r2SCAN+D3(BJ) run on Hf1 S3 Se1 Zr1 [No. 8] (remark: doubtful) finished: electron effective mass = 0.64 m_e
HSE run on Cu5 Ni1 Rh1 [No. 8] finished: theoretical band gap E_g = 0.00 eV
rev-vdW-DF2 run on Cl1 H3 Li1 N1 [No. 4] finished: shear sound speed (polycrystalline) = 2.370 km s⁻¹, θ_D from elastic constants = 347.3 K
r²SCAN run on Cd3 Mg1 Se2 Te2 [No. 65] finished: volume = 25.3 A^3/atom
r²SCAN run on SrNiIrSn2 [P4/nmm] finished: DOS within ~0.2 eV of E_F = 0.581 states/eV per atom
SevenNet-0 (machine-learned potential) run on Al5 Zn1 [No. 65] finished: arithmetic mean of the Voigt and Reuss shear moduli = 15.73 GPa, aggregate Young's modulus Y (VRH) = 43.91 GPa, Poisson's ratio (Voigt–Reuss–Hill average) = 0.396, longitudinal sound velocity v_l (polycrystalline) = 5.185 km s⁻¹, shear sound speed (polycrystalline) = 2.152 km s⁻¹, θ_D from elastic constants = 285.8 K
r2SCAN+rVV10 run on C6H12O6Re2S2 [No. 2], under 2 GPa pressure (remark: doubtful) finished: reciprocal of the direction-averaged inverse hole effective mass = 3.394 m_e
HSE run on Cd1 Pb4 S3 Se2 [No. 139] finished: volume = 27.0 A^3/atom
r²SCAN run on As1 P1 Sb2 Si2 Zn2 [No. 5] finished: volume = 23.7 A^3/atom
GGA-PBEsol run on Li14 Mn2 O9 [No. 147], +2% (0001) biaxial strain finished: volume = 9.4 A^3/atom
r²SCAN run on Co3 Mo1 [No. 166] finished: mass density = 10.00 g cm⁻³, average distance from each atom to its closest neighbor = 2.476 Å, cell length a = 5.046 Å, c = 18.48 Å, average Mo-site bond length (12 nearest neighbors) = 2.529 Å
optB86b-vdW run on K2NiF4-type strontium orthostannate [No. 139], ε_[110] = -2%, uniaxial finished: theoretical band gap E_g = 3.00 eV [experimental value: unstrained Sr2SnO4 (Cmce): optical gap = 4.6 eV (roughly, at an unstated temperature, by optical absorption)]
HSE03 run on BSe [R-3m], at 2 GPa finished: theoretical minimum direct band gap = 3.697 eV, reciprocal of the direction-averaged inverse hole effective mass = 0.481 m_e
rev-vdW-DF2 run on ZrMo2O8 [P-3m1], -1% uniaxial strain along [11-20] finished: strain energy = 0.284 meV/atom, uniaxial stress (tension positive) = -0.487 GPa
WC run on Pb2SnO4 (lead-tin yellow type I) [No. 139], under 3 GPa pressure finished: electron effective mass = 0.40 m_e
DFT-LDA run on Nb1 O8 Ti1 V2 [No. 10], under 7.5 GPa pressure finished: magnetic moment = 0.24 μB/atom
DFT-LDA run on Ni7Si [Fm-3m], +2.4% uniaxial strain along [111] finished: DOS within ~0.2 eV of E_F = 1.417 states/eV per atom, DOS spin polarization near E_F = -49.99 %, maximum local spin moment = 0.454 μB
GW (G0W0 from r2SCAN) run on Ba3Te2O9 [R-3m] finished: theoretical band gap E_g = 1.85 eV
SevenNet-0 (machine-learned potential) run on FeCoB2 [Amm2] finished: lowest optical phonon frequency at Γ (imaginary shown as negative) = 182.1 cm^-1
r2SCAN+rVV10 run on Mn1 O6 Sr2 W1 [No. 14], +0.8% (100) biaxial strain (remark: not the ground state) finished: maximum local spin moment = 4.304 μB, strain energy = 1.243 meV/atom, half-trace of the in-plane stress tensor (compression negative) = 1.944 GPa [experimental value: unstrained Mn1 O6 Sr2 W1 (P21/c): ordered moment = 4.54 μB (for Mn, 2.4 K, neutron powder diffraction)]
PET-OMAD-S (machine-learned potential) run on O6 Sr1 W2 [No. 162] finished: lowest optical phonon frequency at Γ (imaginary shown as negative) = -123.2 cm^-1
evGW0@r2SCAN run on C1 N1 Na1 O1 [No. 6] finished: theoretical minimum direct band gap = 8.631 eV, median of the energy distribution of optical transitions = 11.36 eV
PET-MAD-S 1.6 (machine-learned potential) run on La4GeAsTe2 [P2/m], +0.5% biaxial strain in the (010) plane finished: volume = 32.6 A^3/atom
GGA-PBEsol run on Ag2 C2 N2 Se1 Te1 [No. 156] finished: theoretical minimum direct band gap = 1.175 eV